Computed values

ordered Si0.5Ge0.5 [Pm] | GGA-PBE | lattice constant a 6.878 Å | lattice constant b 3.971 Å | lattice constant c 9.704 Å
indium monosulfide [P-6m2], under +3% of biaxial strain in the (0001) plane | PBE+D3(BJ) | lattice constant a 3.987 Å | lattice constant c 15.72 Å
WMoAl10 [P312], In substituting for Al (site 3 of 5), 1 in 30 | GGA-PBE | lattice constant a 4.942 Å | lattice constant c 8.901 Å | mean distance from the doped site to its 12 nearest neighbours 2.860 Å | change in volume per atom 1.405 %
rocksalt zinc oxide [Fm-3m] | GGA-PBEsol | lattice constant a 4.274 Å | density 6.922 g/cm³ | mean distance to the nearest neighbour 2.137 Å | mean distance from Zn to its 6 nearest neighbours 2.137 Å [experiment: a = 4.28 Å (rock salt, high-pressure allotrope), density = 6.91 g/cm³ (rock salt)]
hcp silver, substitutional silicon, 1 in 36 | r²SCAN | lattice constant a 2.899 Å | lattice constant c 4.737 Å | mean distance from the doped site to its 12 nearest neighbours 2.877 Å | change in volume per atom -0.738 %
ordered In0.5Ga0.5As0.5Sb0.5 [R3m], selenium-on-arsenic substitution, 25% Se | GGA-PBE | lattice constant a 4.444 Å | lattice constant c 21.50 Å | mean distance from the doped site to its 4 nearest neighbours 2.757 Å | change in volume per atom 2.317 %
H3 K1 V1 [Pm-3m], molybdenum-on-vanadium substitution, 1 in 8 | r²SCAN | lattice constant a 3.888 Å | mean distance from the doped site to its 6 nearest neighbours 1.927 Å | change in volume per atom 0.184 %
Ca4SiBr4 [P-43m] | DFT-LDA | lattice constant a 6.670 Å | density 2.843 g/cm³ | mean distance to the nearest neighbour 2.867 Å | mean distance from Br to its 4 nearest neighbours 2.920 Å
low cristobalite (silica) | GGA-PBE | lattice constant a 5.092 Å | lattice constant c 7.111 Å | density 2.165 g/cm³ | mean distance to the nearest neighbour 1.625 Å | shortest distance between two atoms 1.625 Å [experiment: a = 4.96, c = 6.94 Å (α-cristobalite), density = 2.26 g/cm³ (cristobalite, X-ray density, phase in fly ash sintered at 1200 C, X-ray diffraction)]
Zn2SnGeO6 [R3] | GGA-PBEsol | lattice constant a 5.160 Å | lattice constant c 13.58 Å
otavite (cadmium carbonate) [R-3c] | GGA-PBEsol | lattice constant a 4.960 Å | lattice constant c 16.18 Å | density 4.984 g/cm³ | mean distance to the nearest neighbour 1.495 Å | mean distance from Cd to its 6 nearest neighbours 2.296 Å [experiment: a = 4.92, c = 16.295 Å (powder XRD), density = 5.0265 g/cm³ (calcite type (otavite), 299 K, X-ray diffraction)]
ordered Hf0.5Zr1.5NbN3 [P-6m2] | r²SCAN | lattice constant a 3.097 Å | lattice constant c 16.57 Å
Co3 Ni1 Si8 [Cmmm] | GGA-PBEsol | lattice constant a 7.538 Å | lattice constant b 10.64 Å | lattice constant c 3.757 Å
Cu2InGaO4 [P-3m1] | GGA-PBEsol | lattice constant a 3.137 Å | lattice constant c 11.54 Å
Pd1 S1 Se1 [P21/c] | GGA-PBEsol | lattice constant a 5.670 Å | lattice constant b 7.682 Å | lattice constant c 5.575 Å
Pt1 Se4 Sn1 [P-3m1], chlorine-on-selenium substitution (next to 3 Pt), 1 in 16 | PBE+D3(BJ) | lattice constant a 3.812 Å | lattice constant c 10.71 Å | mean distance from the doped site to its 3 nearest neighbours 2.573 Å | change in volume per atom -0.251 %
ordered Ge0.5Sn0.5O2 [P21/c] | GGA-PBE | lattice constant a 5.539 Å | lattice constant b 4.692 Å | lattice constant c 5.553 Å
trigonal Te [P3121] | PBE+D3(BJ) | lattice constant a 4.310 Å | lattice constant c 5.975 Å [experiment: a = 4.457, c = 5.927 Å (A8 (Se type), hexagonal, 298 K)]
Co1 Fe1 Ni1 [P2/m] | GGA-PBE | lattice constant a 4.359 Å | lattice constant b 2.504 Å | lattice constant c 6.141 Å | density 8.596 g/cm³ | mean distance to the nearest neighbour 2.489 Å | β of the conventional cell 90.06 °
ordered TiGe0.75Si1.25 [C2], aluminum-on-germanium substitution (site 2 of 3), 1 in 9 | r²SCAN | lattice constant a 4.871 Å | lattice constant b 8.375 Å | lattice constant c 8.634 Å | mean distance from the doped site to its 10 nearest neighbours 2.714 Å | change in volume per atom 0.104 %
ordered In0.25Ga0.75Te0.5Se0.5 [P3m1], aluminum-on-indium substitution, 1 in 4 | r2SCAN+D3(BJ) | lattice constant a 3.972 Å | lattice constant c 16.63 Å | mean distance from the doped site to its 4 nearest neighbours 2.459 Å | change in volume per atom -0.911 %
Be5 Sc1 [P6/mmm] | r²SCAN | lattice constant a 4.538 Å | lattice constant c 3.513 Å [experiment: a = 4.55, c = 3.5 Å (CaCu5 type)]
As1 Hg2 I1 [R3m] | PBE+D3(BJ) | lattice constant a 4.525 Å | lattice constant c 22.89 Å | density 7.401 g/cm³ | mean distance to the nearest neighbour 2.692 Å | mean spacing of the layers 7.630 Å
Ag1 Au1 Te4 [P2/c], antimony-on-silver substitution, 1 in 4 | GGA-PBEsol | lattice constant a 8.920 Å | lattice constant b 4.172 Å | lattice constant c 10.33 Å | mean distance from the doped site to its 6 nearest neighbours 2.991 Å | change in volume per atom -2.888 %
Cr1 N3 Ti2 [P-3m1], molybdenum-on-titanium substitution, 1 in 8 | GGA-PBEsol | lattice constant a 2.977 Å | lattice constant c 7.094 Å | mean distance from the doped site to its 6 nearest neighbours 2.142 Å | change in volume per atom 0.969 %
Al5 As6 Ga1 [Cm] | GGA-PBE | lattice constant a 15.04 Å | lattice constant b 4.052 Å | lattice constant c 9.671 Å
orthorhombic ruthenium diboride | r²SCAN | lattice constant a 2.870 Å | lattice constant b 4.645 Å | lattice constant c 4.040 Å [experiment: a = 2.865, b = 4.645, c = 4.045 Å (diffraction, on the paper's own axes)]
ordered Ge1.5Si1.5N4 [Pm] | DFT-LDA | lattice constant a 7.797 Å | lattice constant b 2.987 Å | lattice constant c 7.822 Å
C1 Hf1 N1 Nb1 [R3m], boron-on-carbon substitution, under +1.5% of biaxial strain in the (0001) plane, 1 in 7 | GGA-PBEsol | lattice constant a 3.211 Å | lattice constant c 15.47 Å | mean distance from the doped site to its 6 nearest neighbours 2.267 Å | change in volume per atom 0.387 %
wurtzite AlAs [P63mc] | GGA-PBE | lattice constant a 4.049 Å | lattice constant c 6.646 Å
InAlGa3Sb5 [Pm] | GGA-PBEsol (remark: doubtful: the k-mesh, or the interpolation on it, may be too coarse) | lattice constant a 7.565 Å | lattice constant b 4.421 Å | lattice constant c 18.10 Å | β of the conventional cell 97.78 °
Hf3ZrNb2N6 [P3m1] | GGA-PBE | lattice constant a 3.191 Å | lattice constant c 15.58 Å